Simulation summary

Task: estimate the r²SCAN result for Cs2Te5 (C2/m).
Answer: mh* (harmonic average over directions) 0.433 m_e

Task: estimate the evGW@r²SCAN result for NaAgF2 (P2_1/m) (-1% strain applied along the [100] axis).
Answer: calculated Eg 4.15 eV

Task: estimate the PBEsol result for Mg2GeO4 (Imma) (+2% uniaxial strain along [001]).
Answer: cell volume per atom 10.4 Å3/atom
Measurements on unstrained Mg2GeO4 (Fd-3m) find a volume of 10.01 Å³/atom (diffraction).

Q: What does WC give for Na2PdS2 (Immm)?
A: The calculated Eg is 0.44 eV.

Q: What does LDA give for Rb2MnI5Br (I4mm)?
A: The DOS within ~0.2 eV of EF is 0.284 states/eV per atom, the electron spin polarization in an energy window around EF is 26.40 % and the maximum atom-resolved spin moment is 3.196 μB.

Task: estimate the PBEsol result for ordered ZnSe0.5S0.5 (P-4m2) (2:2 superlattice).
Answer: calculated Eg 1.56 eV

Q: What does r²SCAN give for ordered Cs1.5Na0.5Mo0.5W0.5O4 (P3m1) (+1% biaxial strain parallel to (0001), zero out-of-plane strain) (remark: without LO-TO splitting)?
A: The top zone-centre optical mode is 938 cm⁻¹.

Task: estimate the HSE06 result for CuSnF6 (P-1) (-3% strain applied along the [010] axis).
Answer: maximum first-shell Cu–neighbour separation r_max 1.941 Å and ⟨ε⊥⟩ 0.180 %